Simulation summary

TlLaF$_{6}$ (C2, monoclinic) (metal: Li, role: cathode) was studied in r2SCAN meta-GGA, where its V$_{avg}$ (vs. Li, lower cutoff 1.5 V) equals 3.67 V, its specific capacity for lithium down to 1.5 V equals 176 mAh/g and its volume expansion on discharge to 1.5 V vs. Li metal equals 27 %.

YCuOSe (P4/nmm) was studied in DFT (PBE), where its net magnetic moment μ equals 0.00 μB per atom.

As measured, MnWO4 (monoclinic, P2/c) has a formation enthalpy of -1305 kJ/mol (298 K). manganese tungstate (I4$_{1}$/a, tetragonal) was studied in r2SCAN+U, where its enthalpy of formation equals -2.18 eV atom⁻¹.

Li2NbF6 (P-31m) was studied in r2SCAN meta-GGA, where its density ρ equals 3.79 g/cm3, its formation energy with respect to competing phases equals 2 meV atom⁻¹ and its cohesive energy (E$_{coh}$) equals 4.91 eV atom⁻¹.

Experimentally, Sc3SnB (Pm-3m) has a volume of 19.10 Å³/atom (diffraction). Within r2SCAN meta-GGA, Sc$_{3}$SnB (Pm-3m, cubic) is found to have a mean atomic volume of 20.1 Å^3/atom.

Within r2SCAN meta-GGA, LiSrCaFeN$_{2}$ (P4$_{2}$/m, tetragonal) is found to have a mean atomic volume of 16.9 Å^3/atom.

CoFeHTeO$_{6}$ (Pc, monoclinic) was studied in r2SCAN+U, where its mean atomic volume equals 10.1 Å^3/atom.

Within DFT (PBE), LaNdAsTe (P2$_{1}$/m, monoclinic) (remark: 4f levels left out) is found to have a theoretical band gap E$_{g}$ of 0.00 eV.

In the lab, SiTe2 (phase not stated) shows a density of 4.39 g/cm³. Within rev-vdW-DF2, silicon ditelluride (C222, orthorhombic) is found to have a density ρ of 4.63 g/cm3.

NaSn$_{3}$Ge$_{2}$ (P-42$_{1}$m, tetragonal) was studied in r2SCAN meta-GGA, where its density ρ equals 5.59 g/cm3, its formation energy with respect to competing phases equals 46 meV atom⁻¹, its cohesive energy (E$_{coh}$) equals 3.15 eV atom⁻¹ and its total DOS at the Fermi energy equals 0.21 per eV per atom.

Within r2SCAN meta-GGA, Cs$_{2}$Zn$_{3}$PbSb$_{4}$ (C222, orthorhombic) is found to have an enthalpy of formation of -0.29 eV atom⁻¹.

Within BEEF-vdW against the same mixture, LaBi$_{2}$ (C2/m, monoclinic) (compare: mixture) is found to have an E(compound) − E(competing-phase mixture) in BEEF-vdW of -24 meV atom⁻¹.

Within PBEsol+U+V (U and V by linear response), cobalt hexafluorosilicate (R-3, rhombohedral) is found to have a largest magnetic moment on any atom calculated with PBEsol+U+V of 2.66 Bohr magnetons.

Within r2SCAN meta-GGA, ThMnPN (P4/nmm, tetragonal) is found to have a density ρ of 7.65 g/cm3, a formation energy with respect to competing phases of -178 meV atom⁻¹ and a cohesive energy (E$_{coh}$) of 5.81 eV atom⁻¹.

K$_{2}$CdO$_{2}$ (Pbcn, orthorhombic) was studied in HSE06 hybrid DFT, where its theoretical minimum vertical gap between the valence and conduction bands equals 2.78 eV.

Within r2SCAN meta-GGA, KV$_{5}$S$_{8}$ (Cm, monoclinic) is found to have a theoretical band gap E$_{g}$ of 0.28 eV.

Within HSE06 hybrid DFT, Mg$_{2}$PtO$_{4}$ (Imma, orthorhombic) is found to have a theoretical minimum vertical gap between the valence and conduction bands of 2.90 eV.

GdZn$_{3}$P$_{3}$ (P6$_{3}$/mmc, hexagonal) was studied in r2SCAN meta-GGA, where its enthalpy of formation equals -0.74 eV atom⁻¹.

MnCo$_{2}$B$_{2}$ (Cmmm, orthorhombic) (non-spin-polarized) was studied in r2SCAN meta-GGA, where its density ρ equals 7.78 g/cm3, its cohesive energy (E$_{coh}$) equals 4.92 eV atom⁻¹ and its total DOS at the Fermi energy equals 0.811 per eV per atom.

TiTa2C2 (R-3m) was studied in r2SCAN+rVV10, where its net magnetic moment μ equals 0.00 μB per atom.

NaBiHf$_{2}$O$_{6}$ (R3, rhombohedral) was studied in G0W0 with spin-orbit coupling, where its theoretical band gap E$_{g}$ equals 4.41 eV.

Within r2SCAN meta-GGA, Sr2ZrReO6 (P21/c) is found to have a site magnetic moment (max.) of 1.23 Bohr magnetons, a magnetization of 0.00 T and an energy of the lowest non-ferromagnetic order relative to the ferromagnetic state of -437 meV per magnetic atom.

Li$_{2}$Sb (P-62m, hexagonal) was studied in DFT (PBE), where its enthalpy of formation equals -0.58 eV atom⁻¹.

NaAu3Se2 (C2/m) was studied in r2SCAN meta-GGA, where its enthalpy of formation equals -0.39 eV atom⁻¹.